trigonal ordered Ge0.5SiSn0.5C (P3m1) / LAK / DOS within ~0.4 eV of EF: 0.068 states/eV per atom
orthorhombic FeNiB2 (Pmn21), (010) surface plane, d_slab = 5.1 Å / PBE (remark: doubtful: it includes the strain energy of another functional's geometry) / surface energy σ: 2.4 J/m2
C, Ge substitutional in a sheet, substituted fraction x = 1/32 / HSE06 (remark: doubtful) / electron affinity: 4.1 eV
cubic ordered Al0.75Ga0.25Sb (P-43m), neutral Sb-on-Al antisite defect, 32-atom host supercell, chemical potentials taken from the elemental phases / PBE (remark: doubtful: it includes the strain energy of another functional's geometry) / defect formation energy: 2.1 eV
K6MnO4 (P63mc), In substituting for Mn, 1 in 4 / PBEsol / energy of substitution: 0.1 eV
tetragonal Ru3IrNi2Al6 (P4mm), neutral Al monovacancy (next to 6 Al, 2 Ir, 2 Ni and 4 Ru), simulation box of 24 atoms / PBEsol / mean outward NN displacement Δr around the defect: -0.029 Å / max. displacement of host atoms: 0.086 Å
tetragonal Cd2SO (P4/mmm) / LDA / bulk elastic modulus: 116 GPa
cubic AuGa2 (Fm-3m) / PBEsol / unit-cell parameter a: 6.085 Å / density ρ: 9.915 g/cc / average nearest-neighbor distance ⟨dNN⟩: 2.635 Å / shortest interatomic distance: 2.635 Å; vs lab value: a = 6.079 Å (polycrystal, X-ray diffraction)
FeGa (Pm-3m), (110) surface, 10.2 Å film / LDA (remark: doubtful) / workfunction: 4.8 eV
cubic SnS2 (Fd-3m), (001) surface plane, d_slab = 5.3 Å / PBE / calculated minimum direct band gap: 1.226 eV; vs lab value: bulk SnS2 (CdI2 type, P-3m1): smallest direct gap = 2.88 eV (single crystal, forbidden direct transitions, optical absorption)
β-Co, neutral vacancy, simulation box of 27 atoms / LDA / DOS within ~0.4 eV of EF: 1.242 states/eV per atom / spin polarisation near the Fermi level: -46.73 % / total magnetic moment per cell: 41.38 μB / largest local spin magnetic moment μ_spin: 1.670 μB
rhombohedral GaBAsSb (R3m), (11-20) surface plane, d_slab = 3.8 Å / PBEsol / IP: 5.1 eV